Calculated properties

PBEsol gives a neutral O vacancy (next to 1 Nb and 1 W) in NbWIrO9 in P3 (36-atom cell, from the pure elements) an E$_{form}$ of 0.6 eV.
r2SCAN gives Sn substituting for In in InAlPAs in Pmn21 (12.5% Sn) a lattice parameter a of 4.094 angstrom, a unit-cell parameter b of 8.208 angstrom, a lattice parameter c of 5.808 angstrom, an average of the 4 shortest interatomic distances from the doping site of 2.643 angstrom and a relative change in volume per atom of 0.855 %.
PBEsol gives a neutral P-on-Ga antisite (site 1 of 5) in Ga5AlNP5 in Pm (24-atom cell) a calculated energy gap between occupied and unoccupied states of 0.000 eV.
r2SCAN+SOC predicts that the Ti$_3$Mo$_3$Al$_2$ (10$\bar{1}$0) surface in R32, rhombohedral (film 10.2 angstroms in thickness) (remark: doubtful: it includes the strain energy of another functional's geometry) has a surface formation energy of 2.3 J/m2.
r2SCAN+D4+SOC gives the MgZnTe$_2$ (001) surface in Pnma, orthorhombic (film 11.5 angstroms in thickness) (remark: doubtful: it includes the strain energy of another functional's geometry) a surface formation energy of 0.4 J/m2.
HISS gives the Li$_2$EuGeS$_4$ (100) surface in I$\bar{4}$2m, tetragonal (film 9.7 angstroms in thickness) a calculated bandgap energy of 2.6 eV. Measurements on bulk Li2EuGeS4 (I-42m) find an optical gap of 2.54 eV (reported as an indirect gap, at an unstated temperature).
r2SCAN predicts that the neutral ruthenium vacancy (site 1 of 3) in Sc$_4$Ru$_3$Pd in P4/mmm, tetragonal (32-atom simulation cell) has a density of states within about 0.4 eV of the Fermi energy of 0.543 states/eV per atom.
MS-B86bl predicts that a (001)-oriented film of PtPd$_3$Ag$_2$ (ca. 8 Å thick, in the ordered crystal's own setting) has a calculated bandgap energy of 0.0 eV.
PBEsol gives barium replacing rubidium in RbTlBr$_3$ in R$\bar{3}$, rhombohedral (1 in every 6 substituted) (remark: doubtful: the moment doesn't fit the electron count, so bands are partly filled on this k-mesh) a net spin magnetisation per cell of 0.555 μB and a largest on-site spin moment of 0.111 μB.
PBEsol gives V$_4$CrIr$_5$ in P4/mmm, tetragonal a wavenumber of the lowest-lying optical phonon at the Brillouin zone centre (negative if imaginary) of 52.87 cm^-1.
LDA gives Ti$_5$Rh$_4$Pt in P4/mmm, tetragonal (remark: doubtful: it includes the strain energy of another functional's geometry) an E$_f$ of -0.8 eV/atom.
PBEsol predicts that LiAgMn$_2$TiSe$_6$ in P312, trigonal has a density of states within about 0.4 eV of the Fermi energy of 0.576 states/eV per atom, a spin polarization ratio near the Fermi energy of 17.91 %, a largest on-site spin moment of 3.584 μB and a ΔE$_{mix}$ vs. P$\bar{3}$1m Ag$_2$Mn$_2$TiSe$_6$ and P$\bar{3}$1m Li$_2$Mn$_2$TiSe$_6$ of 0.220 meV per atom.